DFT results

We ran OFR2 on FePdNi6 in P-6m2 and found that its electronic density of states near the Fermi level (within about 0.2 eV) is 1.350 states/eV per atom, its spin polarisation near the Fermi level is -75.14 % and its maximum local spin moment is 2.964 Bohr magnetons.
We ran BEEF-vdW on Ti3Ni5 in Cmmm and found that its electronic density of states near the Fermi level (within about 0.2 eV) is 1.037 states/eV per atom.
When Ti2Ta5 in R-3m (on the lattice of Ti2Mo5) is calculated with PBEsol, the electronic density of states near the Fermi level (within about 0.2 eV) is 1.463 states/eV per atom.
We ran PBEsol on Rh in Fm-3m and found that its electronic density of states near the Fermi level (within about 0.2 eV) is 1.283 states/eV per atom, its ⟨v_F⟩ is 6.225 10⁵ m/s, its VRH shear modulus G is 174.6 GPa, its aggregate Young's modulus Y (VRH) is 438.0 GPa, its elastic stiffness coefficient c11 is 471.3 GPa and its elastic stiffness coefficient c12 is 210.3 GPa. In the lab, Rh (Fm-3m) shows a shear modulus of 150 GPa (298 K), a Young's modulus of 370 GPa, a C11 of 412.6 GPa (single crystal, 300 K) and a C12 of 193.5 GPa (single crystal, 300 K).
We ran LDA on VAlO3 in P6_3/mmc and found that its electronic density of states near the Fermi level (within about 0.2 eV) is 0.923 states/eV per atom, its spin polarisation near the Fermi level is 100 % and its maximum local spin moment is 1.557 Bohr magnetons.
When NaTaF3 in Imma (on the lattice of NaVF3) is calculated with r2SCAN (remark: doubtful: a missing or small moment may come from starting with too little spin, or none), the electronic density of states near the Fermi level (within about 0.2 eV) is 0.976 states/eV per atom.
When Ta5W3 in P4/mmm (-0.8% uniaxial strain along [001]) is calculated with TASK, the electronic density of states near the Fermi level (within about 0.2 eV) is 0.835 states/eV per atom.
We ran r²SCAN+D3(BJ) on LaAuSTe in R-3m and found that its electronic density of states near the Fermi level (within about 0.2 eV) is 0.023 states/eV per atom.
We ran vdW-DF-C09 on Nb2Co3Al in P4/mmm and found that its electronic density of states near the Fermi level (within about 0.2 eV) is 0.888 states/eV per atom.
We ran MS0 on AgPd5AlGa in I4mm (on the lattice of MgPd5AlGa) and found that its electronic density of states near the Fermi level (within about 0.2 eV) is 0.368 states/eV per atom.
We ran OFR2 on NbMnPtAl in F-43m and found that its electronic density of states near the Fermi level (within about 0.2 eV) is 0.772 states/eV per atom, its ⟨v_F⟩ is 2.369 10⁵ m/s, its spin polarisation near the Fermi level is 54.99 % and its maximum local spin moment is 0.809 Bohr magnetons.
When Co3Ni7 in Amm2 (+2% uniaxial strain along [100]) is calculated with rMS-RPBEl, the electronic density of states near the Fermi level (within about 0.2 eV) is 0.890 states/eV per atom, the spin polarisation near the Fermi level is -66.94 % and the maximum local spin moment is 1.877 Bohr magnetons.
We ran N12 on V3Zn2 in I4/mmm (+1.5% uniaxial strain along [110], other dimensions held) and found that its electronic density of states near the Fermi level (within about 0.2 eV) is 0.833 states/eV per atom, its E_strained − E_unstrained is 1.195 meV/atom and its stress along the uniaxial loading direction (positive for tension) is 2.479 GPa.
When CaAgAs in P-6m2 is calculated with SCAN, the electronic density of states near the Fermi level (within about 0.2 eV) is 0.197 states/eV per atom, the ⟨v_F⟩ is 4.233 10⁵ m/s and the structural energy difference relative to the P63mc form is 63.92 meV/atom.
We ran OFR2 on AuTaS3 in Cmcm (at 8 GPa) and found that its electronic density of states near the Fermi level (within about 0.2 eV) is 0.048 states/eV per atom.
We ran PBEsol on Ti4AlC2S in P-6m2 and found that its electronic density of states near the Fermi level (within about 0.2 eV) is 0.288 states/eV per atom.